At the r2SCAN meta-GGA level, CsInZr₂O₆ (P1̄, no. 2) shows a mean atomic volume of 17 Å3/atom. According to DFT (PBE), CaAuSb (P6₃/mmc, no. 194) has a mean atomic volume of 26 Å3/atom. In the lab, it shows a volume of 23.85 Å³/atom (diffraction). At the VASP (PBEsol) level, MgTe with Na impurities at 10^17.65 cm⁻³, grown at 680 °C under conditions corresponding to 1 on a scale from anion-poor (0) to anion-rich (1) (remark: in holes, at the solubility limit) shows a log10 of the maximum achievable doping in cm⁻³ of 16.84. At the r2SCAN meta-GGA level, Ba2ZnGe2O7 (P-421m) shows a mean atomic volume of 16 Å3/atom.